Computed values

According to BEEF-vdW, Ba2AgTl4Al3 (P-4m2) has a cell volume per atom of 29.3 Å3/atom.

At the HSE06 level, Cd2SnSe3S (Cm) shows a cell volume per atom of 29.6 Å3/atom.

According to PBEsol, Fe5Si (C2/m) (ferromagnetic) has a cell volume per atom of 10.9 Å3/atom.

At the rev-vdW-DF2 level, LiSbS2 (Pnma) (remark: doubtful: two programs disagree under rev-vdW-DF2) shows a cell volume per atom of 22.0 Å3/atom.

At the PBEsol level, PdCu (R-3m) (at 9 GPa) shows a cell volume per atom of 12.6 Å3/atom. In the lab, PdCu (Pm-3m) at ambient pressure shows a volume of 13.34 Å³/atom (diffraction).

According to HSE06+D3(BJ), C6H8Al2O4 (P-1) (at 3 GPa) has a cell volume per atom of 8.5 Å3/atom.

At the r2SCAN+rVV10+SOC level, C22H12Te4 (P-1) shows a cell volume per atom of 12.7 Å3/atom.

At the r2SCAN+D3(BJ) level, C2H8ClNOGe (P-1) shows a cell volume per atom of 11.0 Å3/atom.

According to Stillinger-Weber (force field), Cd2Zn4S5Se (P3m1) has a cell volume per atom of 21.8 Å3/atom.

According to HSE06, MgAl2GeO6 (R3) has a cell volume per atom of 9.0 Å3/atom.

At the MACE-MPA-0 (machine-learned potential) level, Sb2Ir2O7 (Fd-3m) shows a cell volume per atom of 12.6 Å3/atom.

At the PBEsol level, TaMoCo3Al3 (Pmm2) shows a cell volume per atom of 13.2 Å3/atom.

At the PBEsol level, TaMoSi2C4 (P3m1) (at p = 4 GPa) shows a cell volume per atom of 11.5 Å3/atom.

According to PET-OMat-S (machine-learned potential), Ru3CoCu6Al2 (Cm) has a cell volume per atom of 12.7 Å3/atom.

At the PET-OMAD-S (machine-learned potential) level, TaMoAsSb (Imm2) shows a cell volume per atom of 18.3 Å3/atom.

According to HISS, LaFe2C2 (I4/mmm) has a cell volume per atom of 12.1 Å3/atom.